Calculations on ScInY2N4 [C2/m] with vdW-DF-cx yield a theoretical bandgap of 0.87 eV.

With DFT-PBEsol, we obtain for the Ti-Os-Tl compound TiOsTl2 [F-43m] a density of states N(E) averaged over approximately EF ± 0.2 eV of 0.778 states/eV per atom and an average band velocity magnitude at EF of 2.774 10⁵ m/s.

Calculations on SnB2O3Br2 [P31m] with r2SCAN+rVV10 yield a ΔEf of -1.52 eV per atom.

With DFT-PBEsol, we obtain for Ta2Ti2CN [P-3m1] a density of states N(E) averaged over approximately EF ± 0.2 eV of 0.709 states/eV per atom, a polarization-averaged intraband plasma energy of 3.361 eV, an ωp (basal plane) of 3.425 eV, a Drude ħω_p (c-axis component) of 3.229 eV, a product of resistivity and electron mean free path, averaged over directions of 12.72 10⁻¹⁶ Ω m² and a resistivity–mean free path product in the basal plane of 12.41 10⁻¹⁶ Ω m².

Calculations on Co4HfNbSi4 (cobalt hafnium niobium silicide) [Cmmm] with DFT (r2SCAN) yield a mean bond length at the Nb site for 16-fold coordination of 2.923 angstrom.

Calculations on ordered BCl0.5Br2.5 [Pm] with rVV10 yield a bulk modulus of 10 GPa.

With DFT-PBEsol, we obtain for Na3In2GaO6 (sodium indium gallium oxide) [P-31m] (uniaxial strain ε = -2% along [0001]) a strain energy per atom of 3.289 meV per atom and a σ (uniaxial, tension positive) of -4.450 GPa.

Calculations on the Nb-Ir-Rh compound Nb2IrRh [P4/mmm] with MS2 yield a ΔEf of -0.50 eV per atom.

With DFT-PBEsol, we obtain for Cd3Hg2Se5 [R3m] a volume of 28.4 Å³ per atom.

With rVV10, we obtain for ZnPd2In [Fm-3m] a lowest zone-center optical phonon frequency (negative if imaginary) of 106.6 cm⁻¹.

Calculations on the La-Pt-Ni-Zn compound LaPtNiZn [R3m] with DFT-PBEsol yield a density of states N(E) averaged over approximately EF ± 0.2 eV of 0.485 states/eV per atom and an average band velocity magnitude at EF of 4.370 10⁵ m/s.

Calculations on Ca2VAsO7 [Cm] (-0.5% uniaxial strain along [100]) with DFT-PBEsol yield an εs of 9.1.

Calculations on the Mg-Sc-Ir-Pt compound MgScIrPt [F-43m] with DFT (LDA) yield a volume of 15.3 Å³ per atom.

Calculations on the Cu-Ag compound CuAg [Pmmn] with hybrid DFT (HSE06) yield a density of states N(E) averaged over approximately EF ± 0.2 eV of 0.237 states/eV per atom and an average band velocity magnitude at EF of 14.47 10⁵ m/s.

Calculations on InPCl6 [P312] with rVV10 yield an electron band mass of 0.65 m₀.

With DFT-PBEsol, we obtain for ordered Cd0.5Hg0.5O [I-42d] a volume of 16.8 Å³ per atom. Measurements on Cd0.5Hg0.5O (C2/m) find a volume of 15.04 Å³/atom (diffraction).

With hybrid DFT (HSE06), we obtain for B3 beryllium telluride (remark: doubtful: it includes the strain energy of another functional's geometry) an energy difference ΔE with respect to the wurtzite phase of -6.18 meV per atom.

With GW (G₀W₀@HSE06), we obtain for BaGeAs2O8 [C2/m] a theoretical smallest direct gap of 6.581 eV.

With DFT-PBEsol, we obtain for Pd2AgAl [P4/mmm] a ΔEf of -0.61 eV per atom.

With revTPSS, we obtain for CsRhSe2 (cesium rhodium selenide) [R-3m] a harmonic average of the effective mass of holes over crystal directions of 0.945 m₀.

With PET-OMat-S (machine-learned potential), we obtain for the Ca-Ag-Au compound Ca2Ag3Au [R-3m] an elastic stiffness coefficient c44 of 12.89 GPa, a polycrystalline Poisson's ratio ν (Hill average) of 0.369, an aggregate compressional wave velocity VP of 3.150 km/s, a polycrystalline shear wave velocity of 1.435 km/s and a Debye temperature from elastic constants of 170.7 K.

With PET-MAD-S 1.6 (machine-learned potential), we obtain for Ba2Ca3Ge [R-3m] an elastic stiffness coefficient c44 of 12.31 GPa, a polycrystalline Poisson's ratio ν (Hill average) of 0.325, an aggregate compressional wave velocity VP of 2.707 km/s, a polycrystalline shear wave velocity of 1.377 km/s and a Debye temperature from elastic constants of 134.8 K.

With AK13, we obtain for Cs2CdZrO4 (cesium cadmium zirconium oxide) [I-4] a theoretical smallest direct gap of 5.283 eV.

With DFT (r2SCAN), we obtain for Na3TaSe4 (sodium tantalum selenide) [I-42m] (at 1.5 GPa) a ΔV/V0 of -5.928 %.